* Td-WTe₂: vdW-DF2 (remark: without LO-TO splitting) maximum zone-center phonon frequency (no LO-TO splitting) 210 1/cm
* half-Heusler PtYSb: HSE calculated minimum direct energy gap 0.87 eV; vs expt.: band gap 0.16 eV (high-temperature resistivity)
* ZnBr2 (space group I41/acd): PBE+D3 a-axis length 11.274 Å, cell parameter along the c axis 21.922 Å; vs expt.: a = 11.434, c = 21.8 Å
* VCuRb₂S₄ (space group Fddd): r²SCAN enthalpy of formation -1.22 eV per atom
* AuI (space group P4₂/ncm): HSE06, corrected for spin-orbit coupling enthalpy of formation -0.10 eV per atom; vs expt.: formation enthalpy 0 eV/atom (298 K)
* zinc-blende AlP: LAK zone-center transverse-optic mode frequency ω_TO 446 1/cm; vs expt.: zone-centre TO phonon 54.6 meV, or 440 cm⁻¹ (300 K)
* Cu₂SrO₂ (space group I4₁/amd), using the r²SCAN-relaxed structure: r2SCAN with independent particles and HSE06's gap, where absorption reaches 1 per μm calculated E_g,opt 3.20 eV; vs expt.: optical gap 3.34 eV (at an unstated temperature, by spectroscopic ellipsometry, on a polycrystal)
* Cu₄KAsS₄ (space group P2₁): r2SCANh V/N 19.5 Å³ per atom; vs expt.: volume 19.65 Å³/atom (293 K, diffraction)
* kagome metal Bi₅Ti₃Cs: RPBE bulk modulus K 19 GPa
* Ba2YInSe5 (space group Cmc21): HSE06+D3 calculated minimum direct energy gap 2.06 eV; vs expt.: band gap 2.31 eV (powder, diffuse reflectance)
* scheelite-type MoSrO₄ (space group I4₁/a): AM05 (remark: without LO-TO splitting) maximum zone-center phonon frequency (no LO-TO splitting) 887 1/cm; vs expt.: highest zone-centre phonon 888 cm⁻¹ (spontaneous Raman)
* EuB₆ (space group Pm3̄m): revPBE a-axis length 4.180 Å; vs expt.: a = 4.178 Å (CaB6 type, varies with boron content)
* CsBiGeS4 (space group P21/c): r²SCAN crystal cohesive energy 3.43 eV per atom
* VNaSi₂O₆ pyroxene: DFT-LDA magnetic moment per atom 0.20 μB per atom
* α-MoMnO₄: r2SCANh calculated minimum direct energy gap 3.10 eV
* CuSr₂O₂Cl₂ (space group I4/mmm): BLYP magnetic moment per atom 0.00 μB per atom
* NbCo3 (space group P63mc): GGA-PBE V/N 12.4 Å³ per atom
* FeLiPO₄ (space group Pnma): r2SCAN+rVV10 (remark: in its own antiferromagnetic order) magnetic moment per atom 0.00 μB per atom; vs expt.: saturation moment per atom 0.6286 μB (orthorhombic olivine, single crystal, in a saturating field, 5 K, pulsed-field magnetization)
* pyrophanite (TiMnO₃): r2SCAN+U (remark: the highest of several in any direction; with HSE06's ε∞) zone-center LO phonon frequency 763 1/cm
* CuLa₃O₂S₃ (space group Pnma), using the r²SCAN-relaxed structure: HSE06 with spin-orbit coupling calculated band gap 1.82 eV
* Mg₂EuSb₂ (space group P3̄m1), based on the r²SCAN-rVV10 crystal structure: HISS calculated minimum direct energy gap 2.18 eV
* langasite-type TaGa₃Ca₃Si₂O₁₄: rev-vdW-DF2 stiffness matrix element C33 216 GPa, stiffness matrix element C44 28.5 GPa, stiffness matrix element C66 38.5 GPa; vs expt.: C33 218.3 GPa (4.2 K, ultrasonic pulse-echo), C44 39.02 GPa (4.2 K, ultrasonic pulse-echo), C66 40.6 GPa (impedance and pulse-echo)
* hcp Ho: r2SCAN+D3 stiffness matrix element C33 90.6 GPa, stiffness matrix element C44 29.9 GPa, stiffness matrix element C66 29.4 GPa; vs expt.: C33 80.15 GPa (α, hcp, single crystal, 300 K, adiabatic), C44 25.9 GPa (single crystal)
* gamma-WO₃, using the r²SCAN-relaxed structure: PBE0 calculated minimum direct energy gap 3.67 eV; vs expt.: smallest direct gap 3.5 eV (direct optical gap, photoelectrochemical)
* ReCl₃ (space group R3̄m): r2SCAN+rVV10 enthalpy of formation -0.92 eV per atom; vs expt.: formation enthalpy -264 kJ/mol (298 K)
* rock-salt PrAs: vdW-DF2 (remark: 4f levels left out) calculated band gap 0.00 eV
* K4Nb6O17 (space group Pna21): revPBE+D3 (remark: the highest polar mode's) zone-center transverse-optic mode frequency ω_TO 901 1/cm
* CoP₂ (space group P2₁/c): r²SCAN a-axis length 5.516 Å, unit cell dimension b 5.522 Å, cell parameter along the c axis 5.583 Å, β 114.32 degrees; vs expt.: a = 5.55, b = 5.54, c = 5.61 Å (powder, on the paper's own axes)
* C40 VSi₂: vdW-DF3-opt2 site-resolved spin magnetic moment of V 0.00 μB
* chalcopyrite LiInTe2 (space group I-42d): B3LYP calculated minimum direct energy gap 2.40 eV; vs expt.: band gap 1.5 eV (tetragonal, direct)
* chalcopyrite CdGeAs₂ (space group I4̄2d): r2SCAN0 a-axis length 5.947 Å, cell parameter along the c axis 11.215 Å; vs expt.: a = 5.943, c = 11.217 Å (tetragonal)
* γ-CuBr: OFR2 enthalpy of formation -0.25 eV per atom; vs expt.: formation enthalpy -25.1 kcal/mol (sphalerite, 298 K)